Computed values

formula  symmetry  expt.  method  remark  result
Ti2GaN  P6_3/mmc  -  OFR2  -  isotropic modulus of rigidity 118 GPa; Young's modulus (isotropic average) 290 GPa; Poisson's ratio (polycrystalline average) 0.224; elastic constant C11 330 GPa; elastic constant C12 89.2 GPa; elastic constant C13 108 GPa
B2 TiNi  Pm-3m  Young's modulus = 83 GPa (austenite, approximate value), C11 = 180 GPa (B2), C44 = 40 GPa (B2); TiNi (phase not stated): shear modulus = 27 GPa (parent (austenite) phase)  r2SCAN  -  isotropic modulus of rigidity 34.7 GPa; Young's modulus (isotropic average) 97.7 GPa; elastic constant C11 205 GPa; elastic constant C33 205 GPa; elastic constant C44 46.1 GPa; elastic constant C66 46.1 GPa
Ni2Si  Pnma  Young's modulus = 160.88 GPa  PBE+D3  -  isotropic modulus of rigidity 72.6 GPa; Young's modulus (isotropic average) 196 GPa; Poisson's ratio (polycrystalline average) 0.347; elastic constant C11 263 GPa; elastic constant C12 157 GPa; elastic constant C13 151 GPa
Ni31Si12  P321  Ni31Si12 (P321): Young's modulus = 177 GPa (average for polycrystalline thin film)  HSE06  -  isotropic modulus of rigidity 67.9 GPa; Young's modulus (isotropic average) 184 GPa; Poisson's ratio (polycrystalline average) 0.358; elastic constant C11 318 GPa; elastic constant C12 179 GPa; elastic constant C13 165 GPa
zircon-type TmPO4  -  Young's modulus = 162 GPa (polycrystal, 98% dense), Poisson's ratio = 0.303 (polycrystal, 98% dense)  HSE06+D3  -  isotropic modulus of rigidity 76.9 GPa; Young's modulus (isotropic average) 200 GPa; Poisson's ratio (polycrystalline average) 0.302; elastic constant C11 322 GPa; elastic constant C12 34.4 GPa; elastic constant C13 108 GPa
orthorhombic perovskite ScAlO3  -  shear modulus = 140 GPa (perovskite, isotropic aggregate)  RPBE  -  isotropic modulus of rigidity 109 GPa; Young's modulus (isotropic average) 274 GPa; Poisson's ratio (polycrystalline average) 0.261; elastic constant C11 398 GPa; elastic constant C12 133 GPa; elastic constant C13 114 GPa
hcp Tl  -  shear modulus = 2.8 GPa (hexagonal), Young's modulus = 7.85 GPa (hcp), Poisson's ratio = 0.45 (polycrystal, 295 K), C11 = 41.9 GPa (α-Tl, hcp), C12 = 36.6 GPa (α-Tl, hcp), C13 = 29 GPa (hexagonal, single crystal, 298 K, adiabatic)  PBE+D3  -  isotropic modulus of rigidity 7.64 GPa; Young's modulus (isotropic average) 21.3 GPa; Poisson's ratio (polycrystalline average) 0.392; elastic constant C11 39.9 GPa; elastic constant C12 30.2 GPa; elastic constant C13 25.5 GPa
Mg7Si4O14(OH)2  C2  -  optB86b-vdW  -  isotropic modulus of rigidity 90.2 GPa; Young's modulus (isotropic average) 222 GPa; Poisson's ratio (polycrystalline average) 0.233
NbRh3  Pm-3m  -  LAK  -  isotropic modulus of rigidity 138 GPa; Young's modulus (isotropic average) 346 GPa; Poisson's ratio (polycrystalline average) 0.252; elastic constant C11 369 GPa; elastic constant C12 165 GPa; elastic constant C13 165 GPa
sylvanite (AgAuTe4)  -  -  vdW-DF2  -  isotropic modulus of rigidity 12.8 GPa; Young's modulus (isotropic average) 32.5 GPa; Poisson's ratio (polycrystalline average) 0.273; elastic constant C11 41.7 GPa; elastic constant C12 17.2 GPa; elastic constant C13 18.7 GPa
hexagonal Ti5Si3  -  shear modulus = 96 GPa (single crystal, Hill average of elastic constants measured by resonance), Young's modulus = 235 GPa (polycrystal, nanoindentation at 50 mN), Poisson's ratio = 0.22 (hexagonal D88 (Mn5Si3 type), single crystal, derived from measured single-crystal elastic constants), C11 = 285 GPa (hexagonal Ti5Si3, 298 K), C12 = 106 GPa (single crystal, rectangular parallelepiped resonance), C13 = 53.4 GPa (single crystal, rectangular parallelepiped resonance)  rVV10  -  isotropic modulus of rigidity 92.8 GPa; Young's modulus (isotropic average) 228 GPa; Poisson's ratio (polycrystalline average) 0.228; elastic constant C11 280 GPa; elastic constant C12 112 GPa; elastic constant C13 53.1 GPa
spinel ZnCr2S4  Fd-3m  -  vdW-DF-cx  -  isotropic modulus of rigidity 38.7 GPa; Young's modulus (isotropic average) 102 GPa; Poisson's ratio (polycrystalline average) 0.319; elastic constant C11 137 GPa; elastic constant C12 72.9 GPa; elastic constant C13 72.9 GPa
C16 Zr2Ni  -  C11 = 154.77 GPa (single crystal, 293 K), C12 = 134 GPa (CuAl2 (C16) type), C13 = 85 GPa (CuAl2 (C16) type); Zr2Ni (I4/mcm): Young's modulus = 76.82 GPa (polycrystal, film, nanoindentation)  RPBE  -  isotropic modulus of rigidity 17.7 GPa; Young's modulus (isotropic average) 50.4 GPa; Poisson's ratio (polycrystalline average) 0.425; elastic constant C11 150 GPa; elastic constant C12 119 GPa; elastic constant C13 82.8 GPa
chalcopyrite ZnGeP2  -  -  SCAN  -  isotropic modulus of rigidity 55.6 GPa; Young's modulus (isotropic average) 137 GPa; Poisson's ratio (polycrystalline average) 0.233; elastic constant C11 137 GPa; elastic constant C12 59.3 GPa; elastic constant C13 60.3 GPa
antifluorite Be2B  -  shear modulus = 130 GPa (ceramic, contains BeO and BeB2 impurities, some porosity)  optB86b-vdW  -  isotropic modulus of rigidity 113 GPa; Young's modulus (isotropic average) 270 GPa; Poisson's ratio (polycrystalline average) 0.193; elastic constant C11 262 GPa; elastic constant C12 89.0 GPa; elastic constant C13 89.0 GPa
alpha-quartz-type GaAsO4  P3_121  C11 = 59.32 GPa (single crystal, Brillouin spectroscopy), C12 = 21.1 GPa (single crystal, Brillouin spectroscopy)  LDA  -  isotropic modulus of rigidity 19.8 GPa; Young's modulus (isotropic average) 50.5 GPa; Poisson's ratio (polycrystalline average) 0.276; elastic constant C11 51.3 GPa; elastic constant C12 24.7 GPa; elastic constant C13 24.4 GPa
orthorhombic Al2W3O12  -  -  BLYP  -  isotropic modulus of rigidity 39.7 GPa; Young's modulus (isotropic average) 100 GPa; Poisson's ratio (polycrystalline average) 0.264; elastic constant C11 102 GPa; elastic constant C12 34.5 GPa; elastic constant C13 39.7 GPa
GdFe3(BO3)4  R32  -  PBE+D3  D3 may have made this false  isotropic modulus of rigidity 48.4 GPa; Young's modulus (isotropic average) 132 GPa; Poisson's ratio (polycrystalline average) 0.363; elastic constant C11 293 GPa; elastic constant C12 172 GPa; elastic constant C13 98.2 GPa
Mg2Si  Fm-3m  shear modulus = 47.6 GPa (Voigt average from measured stiffnesses), Young's modulus = 120 GPa (antifluorite), Poisson's ratio = 0.18, C11 = 121 GPa (single crystal, 298 K, adiabatic), C12 = 22 GPa (300 K)  revPBE+D3  -  isotropic modulus of rigidity 51.6 GPa; Young's modulus (isotropic average) 121 GPa; Poisson's ratio (polycrystalline average) 0.170; elastic constant C11 129 GPa; elastic constant C12 27.0 GPa; elastic constant C13 27.0 GPa
rhombohedral V2O3  -  shear modulus = 80.18 GPa (α-Al2O3 type (trigonal), single crystal, 273 K, Hill average, ultrasonic pulse), Poisson's ratio = 0.294 (α-Al2O3 type (trigonal), single crystal, 298 K, Hill average, ultrasonic pulse), C11 = 216 GPa (trigonal, single crystal, 293 K, ultrasonic), C12 = 71 GPa (trigonal, single crystal, 293 K, ultrasonic), C13 = 148 GPa (trigonal, single crystal, 293 K, ultrasonic)  revPBE+D3  -  isotropic modulus of rigidity 98.7 GPa; Young's modulus (isotropic average) 256 GPa; Poisson's ratio (polycrystalline average) 0.299; elastic constant C11 303 GPa; elastic constant C12 132 GPa; elastic constant C13 177 GPa
spinel-type K2Cd(CN)4  -  -  vdW-DF3-opt2  -  isotropic modulus of rigidity 2.36 GPa; Young's modulus (isotropic average) 6.78 GPa; Poisson's ratio (polycrystalline average) 0.437; elastic constant C11 22.3 GPa; elastic constant C12 15.5 GPa; elastic constant C13 15.5 GPa
rutile NiF2  P4_2/mnm  shear modulus = 45.9 GPa (rutile, 300 K, Hill average from single-crystal elastic constants, ultrasonic pulse), Poisson's ratio = 0.331 (rutile, 300 K, Hill average from single-crystal elastic constants, ultrasonic pulse), C11 = 145 GPa (300 K, ultrasonic pulse superposition), C12 = 110.4 GPa (300 K, ultrasonic pulse superposition), C13 = 90.9 GPa (300 K, ultrasonic pulse superposition)  r2SCAN+D3  -  isotropic modulus of rigidity 40.1 GPa; Young's modulus (isotropic average) 109 GPa; Poisson's ratio (polycrystalline average) 0.359; elastic constant C11 146 GPa; elastic constant C12 126 GPa; elastic constant C13 101 GPa
O3-LiCoO2  -  shear modulus = 80 GPa (pulse-echo ultrasound), Young's modulus = 191 GPa (nanoindentation), Poisson's ratio = 0.24 (pulse-echo ultrasound)  PBE+U  -  isotropic modulus of rigidity 87.5 GPa; Young's modulus (isotropic average) 219 GPa; Poisson's ratio (polycrystalline average) 0.252; elastic constant C11 355 GPa; elastic constant C12 95.6 GPa; elastic constant C13 60.9 GPa
gamma-Ge3N4  Fd-3m  shear modulus = 188 GPa (laser ultrasonics)  B3LYP  -  isotropic modulus of rigidity 174 GPa; Young's modulus (isotropic average) 418 GPa; Poisson's ratio (polycrystalline average) 0.198; elastic constant C11 378 GPa; elastic constant C12 157 GPa; elastic constant C13 157 GPa
InNbO4  P2/c  -  rev-vdW-DF2  -  isotropic modulus of rigidity 63.3 GPa; Young's modulus (isotropic average) 169 GPa; Poisson's ratio (polycrystalline average) 0.332; elastic constant C11 243 GPa; elastic constant C12 141 GPa; elastic constant C13 140 GPa
cubic NaClO3  -  shear modulus = 13.56 GPa (cubic, 298 K, Hill average of single-crystal constants, resonance), Poisson's ratio = 0.271 (cubic, 298 K, Hill average of single-crystal constants, ultrasonic pulse), C11 = 50.9 GPa (cubic, single crystal), C12 = 14.2 GPa (cubic, single crystal, 298 K)  vdW-DF2  -  isotropic modulus of rigidity 16.2 GPa; Young's modulus (isotropic average) 41.2 GPa; Poisson's ratio (polycrystalline average) 0.275; elastic constant C11 58.1 GPa; elastic constant C12 16.8 GPa; elastic constant C13 16.8 GPa
Cr  Im-3m  shear modulus = 117 GPa (bcc), Young's modulus = 279 GPa (bcc), Poisson's ratio = 0.21 (polycrystal, 295 K), C11 = 350 GPa (single crystal, 300 K), C12 = 67.8 GPa (single crystal, 300 K)  revPBE+D3  -  isotropic modulus of rigidity 145 GPa; Young's modulus (isotropic average) 357 GPa; Poisson's ratio (polycrystalline average) 0.230; elastic constant C11 496 GPa; elastic constant C12 82.1 GPa; elastic constant C13 82.1 GPa
hemimorphite (Zn4Si2O7(OH)2·H2O)  -  shear modulus = 27 GPa (hemimorphite, single crystal, 298 K, Voigt-Reuss-Hill average from single-crystal moduli, Brillouin spectroscopy), Poisson's ratio = 0.345 (single crystal, Brillouin scattering)  revPBE  -  isotropic modulus of rigidity 25.0 GPa; Young's modulus (isotropic average) 67.2 GPa; Poisson's ratio (polycrystalline average) 0.346; elastic constant C11 101 GPa; elastic constant C12 70.7 GPa; elastic constant C13 44.8 GPa
Al  -  shear modulus = 26 GPa (fcc), Young's modulus = 70.3 GPa (293 K), Poisson's ratio = 0.34 (face-centered cubic), C11 = 106.9 GPa (fcc, single crystal), C12 = 62 GPa (fcc, single crystal, 298 K)  r2SCAN  -  isotropic modulus of rigidity 44.1 GPa; Young's modulus (isotropic average) 115 GPa; Poisson's ratio (polycrystalline average) 0.297; elastic constant C11 146 GPa; elastic constant C12 68.5 GPa; elastic constant C13 68.5 GPa
Ge  -  shear modulus = 56.4 GPa (isotropic-solid value), Young's modulus = 138 GPa, Poisson's ratio = 0.207 (isotropic average of measured elastic constants), C11 = 128.9 GPa (cubic, single crystal), C12 = 47.9 GPa (diamond, single crystal)  optB88-vdW  -  isotropic modulus of rigidity 45.1 GPa; Young's modulus (isotropic average) 108 GPa; Poisson's ratio (polycrystalline average) 0.197; elastic constant C11 103 GPa; elastic constant C12 37.3 GPa; elastic constant C13 37.3 GPa
BaMgF4  Cmc2_1  shear modulus = 33.18 GPa (orthorhombic, 293 K, Hill average of measured single-crystal constants, ultrasonic pulse), Poisson's ratio = 0.269 (orthorhombic, 293 K, Hill average of measured single-crystal constants, ultrasonic pulse)  HSEsol  -  isotropic modulus of rigidity 33.9 GPa; Young's modulus (isotropic average) 86.4 GPa; Poisson's ratio (polycrystalline average) 0.274; elastic constant C11 148 GPa; elastic constant C12 37.4 GPa; elastic constant C13 70.2 GPa
phenakite (Be2SiO4)  -  shear modulus = 98.9 GPa (isotropic average of measured elastic constants), C11 = 341.9 GPa (phenacite, single crystal, 298 K), C12 = 148 GPa, C13 = 136 GPa  r2SCAN  -  isotropic modulus of rigidity 103 GPa; Young's modulus (isotropic average) 261 GPa; Poisson's ratio (polycrystalline average) 0.268; elastic constant C11 329 GPa; elastic constant C12 137 GPa; elastic constant C13 88.9 GPa